Calculated properties

Calculations on an atomically thin sheet of PbZnSe2 with LDA yield a computed band gap of 0.66 eV. With HSE06, we obtain for hexagonal β-CuCNS a computed band gap of 3.49 eV. In the lab, it shows a band gap of 3.6 eV.